Simulation summary

With PET-OMATPES (a learned potential that was trained on r2SCAN), at its own relaxed structure and not DFT's, we obtain for rhombohedral Sb2Te3 (space group R-3m) a V/N of 33.9 Å3/atom. Experiment gives Sb2Te3 (R-3m) a volume of 31.24 Å³/atom (diffraction).
Calculations on I5 La1 O16 V1 (space group P2$_{1}$/c) with MS2 yield a V/N of 15.3 Å3/atom. As measured, I5 La1 O16 V1 (P21/c) has a volume of 15.52 Å³/atom (293 K, diffraction).
With LDA, we obtain for Cd1 Cu1 O6 Se2 (space group P2$_{1}$/c) an a-axis lattice constant of 7.424 Å, a b lattice parameter of 10.184 Å, a length of lattice vector c of 7.042 Å and a crystallographic angle β of 93.59 °.
Calculations on cadmium silicon phosphide (space group I$\bar{4}$2d) (on the r2SCAN structure) with HSE06 with spin-orbit coupling yield a computed bandgap energy of 2.00 eV. Experiment gives it a band gap of 2.2 eV (chalcopyrite, 298 K).